{"compound": "orthorhombic PbGaO(BO3)", "space_group": "Pnma, #62", "system": "(1 0 1) face", "method": "the study of adsorption in HSE06 (starting from r2SCAN's structures)", "adsorption energy E_ads of H at the HSE06 level [eV]": 0.19}
{"compound": "Mg5Rh3", "space_group": "P4/mmm", "method": "r2SCAN+rVV10", "density [g/cm³]": 5.53, "ΔE vs. competing phases [meV/atom]": 1, "cohesive energy [eV per atom]": 3.73, "DOS at the Fermi level [per eV per atom]": 0.36}
{"compound": "trigonal calcium tantalum oxide Ca5Ta4O15", "space_group": "P-3c1, #165", "method": "r2SCAN", "electron polaron level below the CBM [eV]": 1.17, "self-trapping energy E_ST for electrons [eV]": 0.35, "small electron polaron binding energy on a metal or metalloid site [eV]": 0.35}
{"compound": "Dy3CoO6", "space_group": "Cmc21", "method": "HSE06", "remark": "4f levels left out", "theoretical E_g [eV]": 3.26}
{"compound": "trigonal lanthanum silver cadmium phosphide LaAgCdP2", "space_group": "P3m1, #156", "method": "r2SCAN", "density [g/cm³]": 6.21, "ΔE vs. competing phases [meV/atom]": -22, "cohesive energy [eV per atom]": 3.77}
{"compound": "monoclinic hafnium zirconium nitride Hf3ZrN2", "space_group": "Pm, #6", "system": "slab: large", "method": "RPBE", "remark": "+1.66 eV and +0.99 eV on other faces", "ΔE_H* − ΔE_N* (RPBE) [eV]": 2.151}
{"compound": "Zr5CdBi3", "space_group": "P63/mcm", "method": "r2SCAN", "magnetization M [μB per atom]": 0.00}
{"compound": "MnCoAl2", "space_group": "P4/mmm", "method": "r2SCAN", "density [g/cm³]": 5.62, "ΔE vs. competing phases [meV/atom]": 20, "cohesive energy [eV per atom]": 4.20, "DOS at the Fermi level [per eV per atom]": 0.33}
{"compound": "tetragonal AgIn3As2Te2", "space_group": "P-4m2, #115", "system": "aluminum interstitial defect (Al_i)", "method": "r2SCAN+rVV10, against HSE06's band edges", "deepest defect level measured from the nearest band edge [eV]": 0.17}
{"compound": "orthorhombic SbAsSe3 (3 0 1)", "space_group": "Pnma, #62", "method": "r2SCAN+rVV10", "surface energy σ [J m-2]": 0.26}
{"compound": "monoclinic Ag16Hg8CrSn7Se8S24", "space_group": "Cm, #8", "method": "r2SCAN+rVV10", "cell volume per atom [Å³ per atom]": 24.7}
{"compound": "Cu16MgCd7Si8S32", "space_group": "Cm", "method": "HSE06", "cell volume per atom [Å³ per atom]": 19.4}
{"compound": "monoclinic lanthanum indium sulfide LaIn3S6", "space_group": "P21/m, #11", "method": "r2SCAN", "density [g/cm³]": 4.96, "ΔE vs. competing phases [meV/atom]": 31, "cohesive energy [eV per atom]": 4.05, "experiment": "LaIn3S6 (orthorhombic, Pbam): density = 4.1 g/cm³ (directly measured density)"}
{"compound": "rhombohedral neodymium indium telluride Nd2InTe", "space_group": "R-3m, #166", "method": "r2SCAN+rVV10", "density [g/cm³]": 6.90, "ΔE vs. competing phases [meV/atom]": 85, "DOS at the Fermi level [per eV per atom]": 0.46}
{"compound": "orthorhombic intermetallic Mg3Rh3Ga", "space_group": "Cmmm, #65", "method": "r2SCAN", "density [g/cm³]": 6.60, "ΔE vs. competing phases [meV/atom]": 28, "cohesive energy [eV per atom]": 4.04, "DOS at the Fermi level [per eV per atom]": 0.28}
{"compound": "cubic intermetallic Pd7Au", "space_group": "Fm-3m, #225", "method": "r2SCAN", "density [g/cm³]": 12.79, "ΔE vs. competing phases [meV/atom]": 5, "cohesive energy [eV per atom]": 4.04, "DOS at the Fermi level [per eV per atom]": 1.23}
{"compound": "tetragonal silver cadmium tin telluride Ag2CdSnTe4", "space_group": "I-4, #82", "method": "the study of doping limits (r2SCAN+rVV10, against HSE06's band edges)", "E_pin(p-type) − E_VBM [eV]": 0.10, "depth of the n-type pinning level below the bottom of the conduction band [eV]": 0.216}
{"compound": "monoclinic yttrium zirconium nitride Y2Zr2N3", "space_group": "Cm, #8", "method": "r2SCAN", "magnetization M [μB per atom]": 0.00}
{"compound": "triclinic Na4SiO4", "space_group": "P-1, #2", "system": "neutral silicon monovacancy (V_Si), in the silicon-rich limit", "method": "r2SCAN+rVV10", "ΔE_f [eV]": 13.99}
{"compound": "monoclinic LiSb2(PO4)3", "space_group": "P21/c, #14", "system": "neutral antimony monovacancy (V_Sb)", "method": "r2SCAN+rVV10", "vacancy-induced change in total magnetic moment [Bohr magnetons]": 1}
{"compound": "HgGa4As4S", "space_group": "R3m", "method": "the study of doping limits (r2SCAN, against HSE06's band edges)", "depth of the n-type pinning level below the bottom of the conduction band [eV]": -0.08, "E_pin(p-type) − E_VBM [eV]": 0.63}
{"compound": "LiSrBi", "space_group": "Pnma", "method": "r2SCAN", "enthalpy of formation [eV per atom]": -1.01}
{"compound": "tetragonal Ag2ZnGeTe4", "space_group": "I-4, #82", "method": "derived from HSE06, and from the study of doping limits (r2SCAN+rVV10, against HSE06's band edges)", "width of the Fermi-level window between the doping limits [eV]": 0.51}
{"compound": "monoclinic manganese oxide Mn5O8", "space_group": "C2/m, #12", "method": "HSE06", "theoretical smallest valence-to-conduction band separation at the same k-point [eV]": 2.66, "density [g/cm³]": 4.94, "ΔE vs. competing phases [meV/atom]": 19, "experiment": "density = 4.85 g/cm³ (monoclinic, 293 K)"}
{"compound": "trigonal Sc35GaSb18P18", "space_group": "P3m1, #156", "system": "nonmagnetic calculation", "method": "r2SCAN", "enthalpy of formation [eV per atom]": -1.33}
{"compound": "orthorhombic Sr2Si", "method": "r2SCAN+rVV10", "enthalpy of formation [eV per atom]": -0.48, "experiment": "formation enthalpy = -119.1 kJ/mol (powder, 298 K, Knudsen effusion mass spectrometry and weight loss)"}
{"compound": "ZnRuO4", "space_group": "P2/c", "system": "interstitial B", "method": "r2SCAN", "remark": "may include the filling of a band", "E_b of one added B atom [eV]": 5.30}
{"compound": "monoclinic Sc6SeS3", "space_group": "P21/m, #11", "method": "r2SCAN", "enthalpy of formation [eV per atom]": -1.59}
{"compound": "monoclinic yttrium tantalum boride YTa44B90", "space_group": "C2/m, #12", "method": "r2SCAN", "magnetization M [μB per atom]": 0.00}
{"compound": "rhombohedral intermetallic ErZr2Fe9 (11-20)", "space_group": "R-3m, #166", "method": "r2SCAN", "surface energy σ [J m-2]": 2.30}
{"compound": "triclinic MoTe6O6F30", "space_group": "P-1, #2", "system": "neutral tellurium monovacancy (V_Te), in the tellurium-rich limit", "method": "r2SCAN+rVV10", "ΔE_f [eV]": 11.96}
{"compound": "rhombohedral lutetium magnesium chromium sulfide LuMg2Cr3S8 (01-12)", "space_group": "R-3m, #166", "method": "RPBE", "DFT (RPBE) adsorption energy for H* [eV]": 0.24}